Simulation summary

InAl3NAs3 in Pmm2 by GGA-PBEsol → aggregate shear-wave velocity VS 2.923 km/s, ΘD (elastic) 358.8 K
Mn2Co4GeSb in P4/mmm, No. 123 by r²SCAN-L → DOS within ~0.2 eV of EF 0.242 states/eV per atom, degree of spin polarisation around EF 99.79 %, largest local magnetic moment (spin contribution) 3.448 Bohr magnetons
BiP in C2/m, at 0.5 GPa by rSCAN (remark: doubtful) → Fermi velocity averaged over the Fermi surface 10.15 10⁵ m/s
C5H10N10O2 in P-1, No. 2, at 2 gigapascals by LDA → calculated VBM–CBM gap 3.10 eV
GaBN2 in P-6m2, No. 187, at 1 gigapascals by HSE06+D3 → calculated Eg (direct) 3.124 eV
AuAlSnSe4 in C2, No. 5, C2 ordered phase by r²SCAN (remark: doubtful: it includes the strain energy of another functional's geometry) → energy relative to the I-4 ordering 26.38 meV/atom
Nb4Mo3Co2 in P-3m1, No. 164 by HSE → calculated VBM–CBM gap 0.00 eV
Bi2Te3-type indium(III) telluride by r²SCAN+D3(BJ) → DOS within ~0.2 eV of EF 0.226 states/eV per atom
Ti2RuC in P63/mmc, No. 194 by GGA-PBEsol → DOS within ~0.2 eV of EF 0.700 states/eV per atom, Hill shear modulus 76.92 GPa, Hill-averaged Young's modulus 206.8 GPa, stiffness matrix element C11 383.6 GPa, stiffness matrix element C12 133.6 GPa, stiffness matrix element C13 136.5 GPa
Au4CuIn4 in I-42m, No. 121 by GGA-PBEsol → unit cell dimension a 5.672 Å, cell length c 11.18 Å, crystallographic density Dx 12.10 g/cm³, average nearest-neighbor distance 2.598 Å
scandium phosphate in P6222, No. 180 by MACE-MPA-0 (machine-learned potential) → atomic volume 18.0 Å3/atom [lab value: ScPO4 (I41/amd): volume = 10.50 Å³/atom (diffraction)]
CS2 in Pnma by r²SCAN+D3(BJ) → minimum optical phonon frequency ω_min at the Γ point (imaginary modes negative) 22.85 cm-1
TaCuGa2 in P4/mmm, No. 123 by HSE12 → DOS within ~0.2 eV of EF 0.142 states/eV per atom
HfZrTiN3 in P2/m by GGA-PBEsol → DOS within ~0.4 eV of EF 0.341 states/eV per atom
CoNiCu2 in P-6m2 by HSE → calculated VBM–CBM gap 0.00 eV
ordered Mg0.2Zn0.8S0.4Se0.6 in R3m, No. 160 by PET-OMat-S (machine-learned potential) → stiffness matrix element C44 21.27 GPa, Hill-averaged Poisson ratio 0.304, longitudinal sound speed in the polycrystalline material 4.643 km/s, aggregate shear-wave velocity VS 2.462 km/s, ΘD (elastic) 288.8 K
Ca2MnO3 in Immm, No. 71 by r²SCAN+rVV10 → net magnetic moment μ 0.00 μ_B/atom
SnPb3STe3 in P3m1 by r²SCAN → formation energy from the elements -0.30 eV atom⁻¹
Cr3Au5 in Cmmm, No. 65 by GGA-PBEsol (remark: not the ground state) → distance from chromium to the furthest atom in its first coordination sphere 3.132 Å
Gd2Cu2S5 in P42/m, No. 84 by r²SCAN → minimum optical phonon frequency ω_min at the Γ point (imaginary modes negative) 41.00 cm-1
Ni5PdIn9 in P31m by GGA-PBEsol → stiffness matrix element C33 222.4 GPa, stiffness matrix element C44 53.60 GPa, Hill-averaged Poisson ratio 0.302, longitudinal sound speed in the polycrystalline material 4.463 km/s, aggregate shear-wave velocity VS 2.377 km/s, ΘD (elastic) 303.2 K
TaRu2Al5 in I4/mmm, No. 139 by GGA-PBEsol → atomic volume 14.7 Å3/atom
NiAuSn8 in C222, No. 21 by PET-OMat-S (machine-learned potential) → atomic volume 25.0 Å3/atom
LaMn2Al5 in I4/mmm, No. 139, cell parameters taken from HfMn2Al5 by r²SCAN → DOS within ~0.4 eV of EF 0.448 states/eV per atom, largest local magnetic moment (spin contribution) 2.751 Bohr magnetons